We ran r²SCAN on orthorhombic Mg2SiB48C2 (C222) and found that its G-modulus is 218 GPa and its E is 490 GPa.

We ran r²SCAN on hexagonal B3O3N (P6_3/m) and found that its mean atomic volume is 6.8 Å^3/atom.

When orthorhombic RhZn3As3 (Pca2_1) is calculated with r2SCAN+rVV10, the net magnetization is 0.00 μB/atom.

When rhombohedral Li3CaCuTe3 (R3m) is calculated with r2SCAN+rVV10, the mean atomic volume is 23.7 Å^3/atom.

We ran r²SCAN on tetragonal Tb2FeCoC2 (P4_2/mcm) (remark: 4f moments left out) and found that its largest atom-resolved magnetic moment is 1.91 Bohr magnetons, its magnetisation μ0M is 0.00 T, its absolute spin polarisation at the Fermi level is 0.00 % and its energy of the lowest non-ferromagnetic order relative to the ferromagnetic state is -130 meV per magnetic atom.

When trigonal Li8LuScTi4Te13 (P3m1) is calculated with r²SCAN, the energy relative to competing phases is 43 meV atom⁻¹ and the total DOS at the Fermi energy is 0.29 per eV per atom.

We ran r2SCAN+rVV10 on monoclinic CuPtSe2 (P2_1/m) and found that its ΔHf is -0.30 eV atom⁻¹.

We ran r²SCAN on trigonal V3Mn2Fe (P-3m1) and found that its mean atomic volume is 13.3 Å^3/atom.

When monoclinic Cu3O4 (P2_1/c) is calculated with r²SCAN, the crystal density is 5.96 g/cm^3, the E_coh per atom is 3.96 eV atom⁻¹ and the total DOS at the Fermi energy is 0.346 per eV per atom.

We ran r²SCAN on an orthorhombic La2HfO5(011) slab (Cmc2_1) and found that its surface energy σ is 1.16 J m⁻².

When orthorhombic MgSeO3 (magnesium selenite) (Pnma) is calculated with r2SCAN+rVV10, the mean atomic volume is 11.2 Å^3/atom.

We ran r2SCAN+rVV10 on InAl4As5 (C2) and found that its theoretical lowest direct bandgap is 1.78 eV.

When orthorhombic Pt4Ge (Cmmm) is calculated with r²SCAN, the theoretical band-gap energy is 0.00 eV.

When hexagonal ScTa3 (P6_3/mmc) is calculated with r²SCAN, the mean atomic volume is 19.7 Å^3/atom.

We ran r²SCAN on NiAu4S3 (C2/c) and found that its mean atomic volume is 20.9 Å^3/atom.

We ran r²SCAN on tetragonal Ge (germanium) (P4_32_12) and found that its bulk modulus K is 63 GPa. When it is measured, the bulk modulus is 76 GPa (Ge-III, st12, pressure derivative fixed at 5, compression).

We ran HSE06 on monoclinic NaInSnO4 (P2_1/c) and found that its theoretical band-gap energy is 3.37 eV.

We ran r²SCAN on Ba2CrMn2P2O2 (P4/mmm) and found that its crystal density is 5.27 g/cm^3, its energy relative to competing phases is 19 meV atom⁻¹ and its E_coh per atom is 4.63 eV atom⁻¹.

When tetragonal Li3Be2(PO4)F4 (I-4) (without spin polarization) is calculated with r²SCAN, the ΔHf is -3.00 eV atom⁻¹.

We ran r²SCAN on orthorhombic ScMg2Si2 (Cmmm) and found that its ΔHf is -0.38 eV atom⁻¹.

When monoclinic Mg2WSe4 (Cm) is calculated with r2SCAN+rVV10, the crystal density is 5.96 g/cm^3, the energy relative to competing phases is 69 meV atom⁻¹ and the E_coh per atom is 4.30 eV atom⁻¹.

When orthorhombic Th3SeS2 (Immm) is calculated with the RPA on the bulk modulus (on r2SCAN's orbitals), the bulk modulus in the random-phase approximation is 122 GPa.

When Mn2TcO6 (P-31m) is calculated with r2SCANh, the largest atom-resolved magnetic moment is 2.48 Bohr magnetons, the magnetisation μ0M is 0.00 T and the energy of the lowest non-ferromagnetic order relative to the ferromagnetic state is -52 meV per magnetic atom.

When monoclinic ZrF4 (zirconium tetrafluoride) (P2_1/c) (without spin polarization) is calculated with r2SCAN+U+rVV10, the mean atomic volume is 11.8 Å^3/atom. As measured, ZrF4 (P42/m) has a volume of 12.04 Å³/atom (293 K, diffraction).

When Cu2ZnI4 (I-42m) is calculated with the RPA on formation and cohesion (on r2SCAN's orbitals), the RPA formation energy is -0.51 eV atom⁻¹ and the cohesive energy E_coh from ACFDT-RPA is 2.27 eV atom⁻¹.

We ran r²SCAN on monoclinic Na4CdFe2SnO8 (C2/m) and found that its ΔHf is -1.71 eV atom⁻¹.

When AuSbP5 (P21/m) (no spin) is calculated with r2SCAN+rVV10, the ΔHf is -0.01 eV atom⁻¹.

We ran r²SCAN on tetragonal Sr2B (I4/mmm) and found that its crystal density is 2.73 g/cm^3, its E_coh per atom is 3.41 eV atom⁻¹ and its total DOS at the Fermi energy is 0.51 per eV per atom.

When triclinic BiMnF6 (P-1) is calculated with r2SCAN+U+rVV10, the ΔHf is -2.68 eV atom⁻¹.

When tetragonal Ti2RhCu2Ge2Si2 (P4/nmm) is calculated with r²SCAN, the ΔHf is -0.44 eV atom⁻¹.

We ran r2SCAN+rVV10 on monoclinic PdTa2O7 (P2_1/c) and found that its mean atomic volume is 11.4 Å^3/atom.

When Mg2Si2AsP3 (C2) is calculated with GW (G0W0 from r2SCAN), the theoretical band-gap energy is 2.27 eV.